Computed values

* TiZrBa2O6 (P4/mmm): r2SCAN meta-GGA (remark: doubtful) electron effective mass 0.75 electron masses
* SnZnO2 (Pm): BLYP bulk modulus 78 GPa
* SnHfS2Se2 (Cm), +2.4% biaxial strain in the (001) plane: DFT (PBE) calculated band gap 0.00 eV
* Sn2Ge3Si3 (Cm), -2% uniaxial strain along [100]: DFT (PBEsol) lattice constant a 13.23 Å, lattice constant b 4.108 Å, lattice constant c 7.143 Å, density 4.680 g/cm³, mean distance to the nearest neighbour 2.428 Å, shortest distance from Ge to its first shell of neighbours 2.394 Å
* ZrTaCN (P3m1), +2.4% uniaxial strain along [1-100], other dimensions held: DFT (PBE) density of states within about 0.2 eV of the Fermi level 0.750 states/eV per atom, mean Fermi velocity 2.873 10⁵ m/s, energy relative to the unstrained cell 9.522 meV/atom, uniaxial stress, positive in tension 10.50 GPa
* TaPb2FeO6 (Pmna): DFT (PBEsol) (remark: not the ground state; doubtful) energy relative to the C2/m order -14.13 meV/atom
* AgCsF3 (I4/mcm), +1.6% biaxial strain in the (001) plane: vdW-DF-cx calculated band gap 0.00 eV
* Al2PAs (R3m): DFT (PBE) hole mass (harmonic mean over directions) 0.278 m_e, shear modulus (Hill average) 43.34 GPa, Young's modulus (Hill average) 108.9 GPa, elastic constant C11 140.4 GPa, elastic constant C12 46.04 GPa
* Ti2HfBa3O9 (Cmm2): DFT (PBE) electron effective mass 0.66 electron masses
* InBSb2 (P3m1): DFT (PBEsol) volume 25.3 Å³ per atom
* Ge3HfO8 (Immm), -0.75% uniaxial strain along [010]: DFT (PBEsol) lattice constant a 5.985 Å, lattice constant b 6.297 Å, lattice constant c 6.483 Å, density 7.128 g/cm³, mean distance to the nearest neighbour 1.909 Å, shortest distance from O to its first shell of neighbours 1.877 Å
* Cs2K3LiO2Te (P-4m2): MACE-MPA-0 (machine-learned potential) formation energy -1.17 eV per atom
* Ni2CoSi6 (Immm), +1.5% biaxial strain in the (001) plane: r²SCAN+rVV10 density of states at the Fermi level 0.133 states/eV per atom
* rock-salt LiBr (Fm-3m), at 20 GPa: GW (G0W0 from PBE) calculated band gap 7.73 eV; vs measured: LiBr (Fm-3m) at ambient pressure: band gap = 7.6 eV
* CrTiSb (P-62m): PET-OMat-S (machine-learned potential) shear modulus (Hill average) 30.42 GPa, Young's modulus (Hill average) 82.72 GPa, elastic constant C11 162.7 GPa, elastic constant C12 116.5 GPa, elastic constant C13 81.67 GPa, elastic constant C33 88.79 GPa
* Ru2SrCaO6 (Imm2): PW91 magnetic moment 0.38 μB per atom
* TiHf3SSe7, atomically thin sheet, +4% biaxial strain in its plane: DFT (PBEsol) ionization energy 5.79 eV
* orthorhombic barium diiodide (Pnma): HSE06@PBE calculated band gap 4.40 eV
* IrPtSi2 (P2_1/m): DFT-LDA (remark: doubtful: it includes the strain energy of another functional's geometry) formation energy -0.77 eV per atom
* LiC (Immm), +4.5% biaxial strain in the (001) plane, other dimensions held: PBE+D3(BJ) lowest optical phonon at the zone centre (negative if imaginary) 279.7 cm⁻¹
* MnCuSb (I-4m2), +2% biaxial strain in the (100) plane: DFT (PBE) volume 19.3 Å³ per atom
* NaAuBr3 (C2/m): PW91 calculated band gap 0.40 eV
* Cd2Hg2S3Se (P3m1), -0.5% biaxial strain in the (11-20) plane: r2SCAN meta-GGA strain normal to the (11-20) plane 0.585 %
* Mo2S2SeTe (P3m1): PET-MAD-S 1.6+D3(BJ) (machine-learned potential) lowest optical phonon at the zone centre (negative if imaginary) 29.67 cm⁻¹
* Ti2CaPbO6 (P4/mmm): DFT (PBE) formation energy -2.65 eV per atom
* orthorhombic perovskite monostrontium ruthenate, -1.2% biaxial strain in the (100) plane: PET-OMat-S (machine-learned potential) energy relative to the unstrained cell 2.768 meV/atom, mean in-plane stress, positive in tension -3.053 GPa
* AlScN2 (Pmmn): DFT (PBE) (remark: doubtful) static dielectric constant 69.6
* Sc2VN3 (P-3m1), +2.4% uniaxial strain along [11-20]: DFT-LDA volume 10.0 Å³ per atom
* Al7P6As (Cm): PBE0 calculated band gap 2.90 eV
* CuAu-type BiLi, at 4 GPa: DFT (PBEsol) mean Fermi velocity 14.99 10⁵ m/s
* Zn4Mn3Ta (Cmmm): DFT (PBEsol) magnetic moment 0.97 μB per atom
* D022 titanium trialuminide, -1.6% uniaxial strain along [110]: DFT (PBE) lattice constant a 3.816 Å, lattice constant c 8.642 Å, density 3.401 g/cm³, mean distance to the nearest neighbour 2.676 Å, shortest distance from Al to its first shell of neighbours 2.676 Å, longest distance from Al to its first shell of neighbours 2.882 Å; vs measured: unstrained TiAl3 (D0_22, I4/mmm): a = 3.846, c = 8.594 Å; unstrained TiAl3 (I4/mmm): density = 3.4 g/cm³